{"compound": "Ca2Mo2NO5", "space_group": "#123", "method": "HSE06", "volume per atom [Å³ per atom]": 11.9}
{"compound": "ScIn3S6", "space_group": "#148", "system": "+0.5% biaxial strain in the (10-10) plane", "method": "PBEsol", "volume per atom [Å³ per atom]": 21.7}
{"compound": "NaLiHfF6", "space_group": "#149", "method": "r2SCAN", "volume per atom [Å³ per atom]": 12.0}
{"compound": "CuClI", "space_group": "#2", "system": "-0.75% uniaxial strain along [100]", "method": "rev-vdW-DF2", "volume per atom [Å³ per atom]": 25.6}
{"compound": "PuGe", "space_group": "#62", "system": "+1% biaxial strain in the (100) plane", "method": "PBEsol", "volume per atom [Å³ per atom]": 22.3}
{"compound": "ZnHg3P8", "space_group": "#12", "system": "+1.5% biaxial strain in the (100) plane", "method": "rVV10", "remark": "doubtful: a label or description may not fit the structure that was computed", "volume per atom [Å³ per atom]": 22.2}
{"compound": "K2Sn2O5", "space_group": "#12", "method": "r2SCAN", "volume per atom [Å³ per atom]": 17.9}
{"compound": "Mo3NbCN3", "space_group": "#38", "method": "r2SCAN", "volume per atom [Å³ per atom]": 10.4}
{"compound": "CsCl-type strontium telluride", "system": "at 2 GPa", "method": "TPSS", "volume per atom [Å³ per atom]": 32.4}
{"compound": "In3Ga4Sb3As4", "space_group": "R3m", "method": "r2SCAN", "volume per atom [Å³ per atom]": 27.9}
{"compound": "delta-Ni5Ga3", "method": "r2SCAN", "volume per atom [Å³ per atom]": 11.5, "experimental value": "volume 11.92 Å³/atom (diffraction)"}
{"compound": "Ba3Ag3AlCd2Ge6", "space_group": "F222", "method": "PET-OMat-S (machine-learned potential)", "volume per atom [Å³ per atom]": 24.2}
{"compound": "Sc3FeO6", "space_group": "#36", "system": "spins ferromagnetic", "method": "r2SCAN", "volume per atom [Å³ per atom]": 11.2}
{"compound": "MnGaSn", "space_group": "#139", "system": "no spin", "method": "PBEsol", "volume per atom [Å³ per atom]": 16.6}
{"compound": "HfTiZr2O2", "space_group": "#1", "system": "at 6 GPa", "method": "PBEsol", "volume per atom [Å³ per atom]": 14.2}
{"compound": "BaTiH4", "space_group": "#166", "method": "optB88-vdW", "volume per atom [Å³ per atom]": 11.8}
{"compound": "ZnAl4P4S", "space_group": "#160", "method": "PBEsol", "volume per atom [Å³ per atom]": 20.2}
{"compound": "CsRbLa2O4", "space_group": "#187", "method": "OFR2", "volume per atom [Å³ per atom]": 19.9}
{"compound": "TaMoSSe3", "space_group": "#156", "method": "r2SCAN+rVV10", "volume per atom [Å³ per atom]": 20.7}
{"compound": "WMo3S4Se2Te2", "space_group": "#156", "system": "P3m1 order with 8% unlike pairs", "method": "r2SCAN+D3(BJ)", "volume per atom [Å³ per atom]": 20.2}
{"compound": "2H-tungsten diselenide", "method": "GFN1-xTB (tight binding)", "volume per atom [Å³ per atom]": 18.9, "experimental value": "volume 20.26 Å³/atom (diffraction)"}
{"compound": "ScPdCu3Ni", "space_group": "R3m", "system": "+1% biaxial strain in the (0001) plane", "method": "PET-OMat-S (machine-learned potential)", "volume per atom [Å³ per atom]": 13.7}
{"compound": "YAlGeO5", "space_group": "Pbam", "method": "PBEsol", "volume per atom [Å³ per atom]": 10.6}
{"compound": "C2H6Cl5SeTa", "space_group": "#36", "method": "HSE06+D3", "volume per atom [Å³ per atom]": 18.0}
{"compound": "Cs3KAg2Sb2", "space_group": "#6", "method": "PBEsol", "volume per atom [Å³ per atom]": 38.5}
{"compound": "Ba2CdS3", "space_group": "Pnma", "method": "PBEsol", "volume per atom [Å³ per atom]": 27.3, "experimental value": "volume 27.77 Å³/atom (diffraction)"}
{"compound": "IrPd2", "space_group": "#139", "method": "PBEsol", "volume per atom [Å³ per atom]": 14.4}
{"compound": "copper carbodiimide", "space_group": "#166", "method": "r2SCAN", "volume per atom [Å³ per atom]": 10.1, "experimental value": "CuCN2 (Cmcm): volume 10.86 Å³/atom (diffraction)"}
{"compound": "BaFePtP2", "space_group": "#22", "system": "-1.5% uniaxial strain along [110]", "method": "HSE06", "volume per atom [Å³ per atom]": 20.3}
{"compound": "La4HF3Cl8", "space_group": "#44", "system": "at 1.5 GPa", "method": "HSE06+D3", "volume per atom [Å³ per atom]": 22.7}
{"compound": "parkerite-type Pd3Bi2Se2", "system": "+1.5% uniaxial strain along [001]", "method": "PBEsol", "volume per atom [Å³ per atom]": 21.4}
{"compound": "V4Co", "space_group": "#69", "system": "at 12 GPa", "method": "r2SCAN", "volume per atom [Å³ per atom]": 11.9}